First-principles data

Formula; Space group; Theory; Volume per atom [Å³ per atom]; experiment
β-Ga2Se3; Cc; r2SCAN+rVV10; 24.6; volume = 24.56 Å³/atom (diffraction)